First-principles data

| Formula | Space group | System | experiment | Method | Remark | Result |
|---|---|---|---|---|---|---|
| Co3Ni2Si10 | C2/m | Al_Si defect (next to 2 Co and 2 Ni), 5% Al | - | LDA | - | D(E) averaged from about 0.4 eV below to about 0.4 eV above E_F 0.260 states/eV per atom |
| CdS | - | (11-20) slab, about 8 Å thick, with Te for the outermost S | - | PBEsol | - | E_vac − E_CBM 3.81 eV |
| ordered Sn0.5Si0.5O2 | Cmmm | F_O defect (3-fold site), 1 in 16 | - | r2SCAN | - | calculated largest spacing between adjacent energy levels near the Fermi level 1.931 eV; calculated HOMO-LUMO energy gap ΔE_HL 0.000 eV |
| As2Se3 | R-3m | - | As2Se3 (P21/c): volume = 25.62 Å³/atom (diffraction) | LDA | - | atomic volume 22.5 A^3/atom |
| InGaAlP3 | P3m1 | Mg substituting for In, under +1% of biaxial strain in the (0001) plane (on the ordered crystal's own axes), 1 in 4 | - | r2SCAN+D4 | doubtful | total magnetization of the cell 0.443 μB; highest spin moment of any atom 0.054 μB |
| NaZnSb | P4/nmm | - | volume = 24.61 Å³/atom (diffraction) | PBEsol | - | atomic volume 23.8 A^3/atom |
| SnS(010) | Pnma | 6.0 Å film | SnS (Pnma): electron affinity = 3.65 eV (single crystal, 300 K, XPS and IPES) | PBE | - | E_vac − E_CBM 4.19 eV |
| Cd2AsBr | P3m1 | (11-20) surface, 8.9 Å film | - | PBEsol+D3(BJ) | - | E_vac − E_CBM 4.35 eV |
| YSc2In2N5 | Cm | V_N^0 defect (next to 1 In, 3 Sc and 2 Y), 30-atom cell, from the pure elements | - | TPSS | doubtful: it includes the strain energy of another functional's geometry | formation energy 3.37 eV |
| PdPt | - | (101) slab, about 11 Å thick ({111} on the underlying cubic axes), with Rh for the outermost Pd | - | PBE | - | avg. NN distance r_NN 2.750 Å; thickness t measured between outermost atomic centres 9.105 Å; distance from a substituted site to the nearest host atom in the film 2.725 Å |
| TiSi(010) | Cmmm | 10.2 Å film | - | PBE | - | workfunction 3.66 eV |
| In2SbBi | - | (11-20) slab, about 7 Å thick ({110} on the underlying cubic axes), with P for the outermost Bi | - | HSE06 | - | E_vac − E_CBM 4.25 eV |
| TaMoSe4 | Cm | sheet, 2 layers | - | optB88-vdW | - | D(E) averaged from about 0.2 eV below to about 0.2 eV above E_F 0.595 states/eV per atom |
| Mg14ZnAl | Amm2 | V_Mg^0 defect (site 3 of 7), 32-atom cell, from the pure elements | - | MACE-MPA-0 (machine-learned potential) | - | formation energy 0.71 eV |
| ordered Zr0.25Ti0.75O2 | Pm | V_O^0 defect (site 2 of 8), 24-atom cell, from the pure elements | - | r2SCAN+rVV10 | doubtful: it includes the strain energy of another functional's geometry | formation energy 6.38 eV |
| Ag3Cd(0001) | P6_3/mmc | 7.2 Å film | - | RPBE | doubtful: it includes the strain energy of another functional's geometry | specific surface energy 0.41 J m⁻² |